Computed values

We ran HSE06 on wolframite-type InVO4 (P2/c) and found that its volume is 10.9 A^3/atom. As measured, InVO4 (Cmcm) has a volume of 13.53 Å³/atom (diffraction).

When GeN₂S₂O₈F₆ (P2₁/c) is calculated with rev-vdW-DF2, the volume is 13.2 A^3/atom.

We ran r2SCAN on PbLaY₃Ge₃O₁₃ (P6₃) and found that its volume is 13.6 A^3/atom.

We ran r2SCAN on Ca₄Cu₃NiV₄O₁₆(OH)₄ (P-1) and found that its volume is 11.1 A^3/atom.

We ran HSE06 on MgGa₂GeN₄ (Pmn2₁) and found that its volume is 11.5 A^3/atom.

When Be₄Ge₃O₁₀ (Pmn2₁) is calculated with r2SCAN, the volume is 8.2 A^3/atom.

We ran r2SCAN on CaLa3Rh8 (R3m) and found that its volume is 18.4 A^3/atom.

When VTcN₄H₄ (Pmma) is calculated with r2SCAN+rVV10, the volume is 7.6 A^3/atom.

When LiMgGeSi₂N₅ (P2₁) is calculated with r2SCAN, the volume is 10.4 A^3/atom.

We ran HSE06 on Tl₂Sr₂Pb₂Mg₃Ge₄S₁₆ (I-42d) and found that its volume is 24.8 A^3/atom.

We ran r2SCAN on YNiAl₅ (P4/mmm) and found that its volume is 17.1 A^3/atom.

When La₂MgSiO₆ (R-3) is calculated with HSE06, the volume is 11.0 A^3/atom.

When hexagonal GST147 (P-3m1) is calculated with r2SCAN+rVV10, the volume is 31.7 A^3/atom.

When K₆CdTl₆Pb₆ (R-3) is calculated with r2SCAN, the volume is 36.5 A^3/atom.

We ran r2SCAN on Al2WSiON4 (P3m1) and found that its volume is 10.5 A^3/atom.

When Pb5Bi4Sn2Te11Se2 (P-1) is calculated with r2SCAN, the volume is 35.6 A^3/atom.